Computed values

Crystal & Symmetry & Case & Method & Remark & Result & experimental value \\
\hline
Cu2 P2 Zr1 & P-3m1 & (0001) surface, 12.2 Å thick film & DFT-PBEsol & - & mean NN distance 2.318 Å; vertical distance between the film's topmost and bottommost nuclei 9.793 Å; smallest interatomic separation 2.191 Å & - \\
ordered AlTe0.5Se0.5 & - & arsenic substitutional on tellurium (AsTe) (site 3 of 3) in a sheet, 16.7% As substitution & DFT-r2SCAN & - & electron affinity 5.12 eV & - \\
ordered In0.5Ga0.25Al0.25As0.75P0.25 & Cm & - & DFT-PBEsol & - & atomic volume 24.6 Å³/atom & - \\
ordered Ge0.5Sn1.5SiN4 & Pm & - & DFT-PBE & - & mean Si–neighbor distance (4 nearest neighbors) 1.781 Å; mean Sn–neighbor distance (4 nearest neighbors) 2.030 Å & - \\
S1 Se1 Sn1 & P3m1 & - & DFT (LDA) & - & atomic volume 23.1 Å³/atom & - \\
9R-zinc sulfide & R3m & (11-20) surface, 3.7 Å thick film & HSE06+D3(BJ) & - & theoretical direct band gap 4.284 eV & bulk ZnS (zincblende, F-43m): band gap = 3.66 eV (300 K) \\
Hf1 Mg1 O7 Si2 & C2 & copper substitutional on magnesium (CuMg), substitution level 1/4 & DFT-HSE06 & - & theoretical E_gap (HOMO-LUMO) 3.861 eV; total spin magnetic moment of the cell 1 μ_B; max. atomic spin moment ms 0.794 μ_B & - \\
Co3Al8 & C2/m & (100) surface, 8.1 Å film & DFT (LDA) & - & workfunction 4.07 eV & - \\
Bi1 Sb1 Se1 Te2 & Pm & - & DFT-PBE & - & unit-cell edge length a 7.452 Å; length of lattice vector b 4.305 Å; c lattice constant 10.79 Å; calculated density 6.526 g/cm3; mean NN distance 2.954 Å; cell angle beta (conventional cell) 102.3 ° & - \\
ordered Mg0.25Zn0.5Cd0.25O & Pm & - & SevenNet-l3i5+D3(BJ) (machine-learned potential) & - & E_form -1.63 eV atom⁻¹ & - \\
YScGaN3 & P3m1 & S substituting for N (next to 3 Ga and 3 Y), under -3% of biaxial strain in the (0001) plane, 1 in 12 & DFT-PBE & - & unit-cell edge length a 3.170 Å; c lattice constant 8.120 Å; average distance from the dopant site to its 6 nearest neighbors 2.444 Å; volumetric strain based on volume per atom 3.006 % & - \\
antimony trisulfide & R-3m & sheet, number of layers: 2 & HSEsol & - & electron affinity 5.12 eV & - \\
tetragonal barium tetrafluorostannate & - & sheet, number of layers: 2 & PBE+D3(BJ) & - & valence band maximum below the vacuum level 5.56 eV & - \\
silica & P6322 & bismuth substitutional on silicon (BiSi), substitution level 1/12 & DFT (LDA) & doubtful: it includes the strain energy of another functional's geometry & substitutional energy 7.39 eV & - \\
SrSi2 & P4332 & (001) surface, 4.9 Å film & DFT-PBEsol & - & surface formation energy 0.92 J/m^2 & - \\
ordered W0.5Mo0.5SSe & P-6m2 & - & PBE0 & doubtful: the step to a band edge, which was taken from another method's bands, may not hold here & theoretical widest gap in the density of states around EF 1.800 eV; theoretical E_gap (HOMO-LUMO) 1.800 eV & W0.5Mo0.5SSe (alloy, P63/mmc): optical gap = 1.74 eV (nanostructure, UV-Vis absorbance) \\
Li1 Sc1 Te2 & R3m & (11-20) surface, 6.9 Å thick film & DFT-PBE & - & valence band maximum below the vacuum level 5.22 eV & - \\
ordered PbS0.75Se0.25 & R-3m & (11-20) surface, 10.7 Å thick film & SevenNet-l3i5 (machine-learned potential) & - & surface formation energy 0.39 J/m^2 & - \\
Br2 Fe2 O5 Sr3 & I4/mmm & cadmium substitutional on iron (CdFe), substitution level 1/4 & r2SCAN+rVV10 & not the ground state; doubtful & density of electronic states g(E) within roughly 0.4 eV on either side of the Fermi level 0.064 states/eV per atom; spin polarization around the Fermi energy 18.07 % & - \\
Ni3Fe & Cmmm & Cu substituting for Ni (next to 2 Fe and 10 Ni), 8.33% Cu & DFT-PBEsol & - & unit-cell edge length a 4.939 Å; length of lattice vector b 6.991 Å; c lattice constant 2.468 Å; average distance from the dopant site to its 12 nearest neighbors 2.483 Å; volumetric strain based on volume per atom 0.513 % & - \\
ordered Hg0.8Zn0.2Te & R3m & - & PET-OMat-S+D3(BJ) (machine-learned potential) & - & E_form -0.13 eV atom⁻¹ & - \\
tin monoxide & Pmn21 & sheet, number of layers: 2 & DFT (LDA) & - & valence band maximum below the vacuum level 5.44 eV & SnO (P4/nmm): ionisation energy = 4.65 eV (film, p-type, measured in air, photoelectron spectroscopy in air) \\
molybdenum monocarbide & P63/mmc & - & DFT-PBE & - & density of electronic states g(E) within roughly 0.2 eV on either side of the Fermi level 0.379 states/eV per atom; mean magnitude of the group velocity on the Fermi surface 3.608 10⁵ m/s & - \\
2H-SnS2 & P-3m1 & sheet, 3 layers & DFT (LDA) & - & cleaving energy 0.17 J/m^2 & - \\
cerium trialuminide & Pm-3m & (111) surface, 9.9 Å thick film & DFT-PBEsol & - & theoretical band gap 0.00 eV & bulk CeAl3 (phase not stated): band gap = 0 eV (a metal, no gap) \\
Mn1 Ni1 O6 Ti2 & R3 & - & optB88-vdW & not the ground state & net spin moment 0.70 μB/atom & - \\
beta-gallium(II) sulfide & - & mercury substitutional on gallium (HgGa), 6.25% Hg substitution & PBEsol+D3(BJ) & doubtful & total spin magnetic moment of the cell 0.001 μ_B; max. atomic spin moment ms 0.000 μ_B & - \\
Ga1 In5 Se6 & - & sheet & DFT (LDA) & doubtful & valence band maximum below the vacuum level 5.93 eV & - \\
MgTi2O4 & Cmcm & - & DFT-PBE & - & density of electronic states g(E) within roughly 0.4 eV on either side of the Fermi level 0.420 states/eV per atom & - \\
ordered Ge0.1Si0.9 & R3m & - & DFT-PBEsol & - & unit-cell edge length a 3.864 Å; c lattice constant 47.28 Å & - \\
In2PSb & - & (11-20) film, about 9 Å thick ({110} on the underlying cubic axes), with Bi for the outermost Sb & DFT-HSE06 & - & theoretical direct band gap 1.359 eV & - \\
boron oxide & R-3c & sheet, number of layers: 2 & r2SCAN+rVV10 & - & mean NN distance 1.367 Å; distance between the outermost atomic planes 3.031 Å; average interlayer spacing 3.012 Å & - \\